First-principles data

HgZn₃Te₃Se (space group Cm, no. 8) was studied in PBEsol, where its formation energy equals -0.4 eV/atom.
Within LDA, a sheet of Sb4S3Te3 (space group Cm) (1 layer) (remark: doubtful: it includes the strain energy of another functional's geometry) is found to have a formation energy of -0.1 eV/atom.
Within MACE-MPA-0 (machine-learned potential), the hafnium zirconium titanium oxide HfZrTi₂O₈ (space group I-4, no. 82) is found to have a formation energy of -3.4 eV/atom.
Within SevenNet-l3i5 (machine-learned potential), Cd₃SSeTe (space group Cm, no. 8) is found to have a formation energy of -0.6 eV/atom.
A sheet of Ta2Se3S was studied in PBE (remark: doubtful: it includes the strain energy of another functional's geometry), where its formation energy equals -0.9 eV/atom.
Within PBEsol, the potassium platinum selenide KPt₂Se₃ (space group R-3m, no. 166) is found to have a formation energy of -0.6 eV/atom.
YTaO4 (space group P21) was studied in r²SCAN, where its formation energy equals -3.5 eV/atom. Experimentally, YTaO4 (M' monoclinic, P2/c) has a formation enthalpy of -2067 kJ/mol (powder, 298 K, oxide melt solution calorimetry with literature oxide enthalpies).
Within revTPSS, Hf₃Si₃N₈ (space group Imm2, no. 44) (remark: doubtful: it includes the strain energy of another functional's geometry) is found to have a formation energy of -1.1 eV/atom.